First-principles data

r2SCAN run on Tl2HgSnSe4 in I-42m finished: bulk modulus B = 27 GPa
r2SCAN run on barium hypomanganate in R-3m finished: net spin moment = 0.0 μ_B/atom
RPBE run on (001) WAl surface in P4/nmm (remark: on (001), nearest to W) finished: RPBE activation energy for H2 dissociation from the gas phase = 1.17 eV, RPBE energy of the H2 dissociation transition state relative to the gas-phase molecule and clean surface = 1.17 eV
r²SCAN, without spin-orbit coupling, over all directions run on Be16Si16BiAs31 in C2 finished: conduction-band effective mass = 0.45 m0
r2SCAN run on Pd6Ag3Te in P21/m finished: ΔH_f = -0.1 eV atom⁻¹
r2SCAN run on NpAl4 in Imma finished: volume = 19 Å³ per atom
HSE06 run on ordered Hg0.2Cd0.8Te in R3m finished: computed E_g^dir = 1.02 eV [measured: Hg0.2Cd0.8Te (alloy, F-43m): band gap = 1.05 eV (300 K, optical transmission)]
r²SCAN+rVV10 run on AuSbTe in C2/c finished: computed energy band gap = 0.2 eV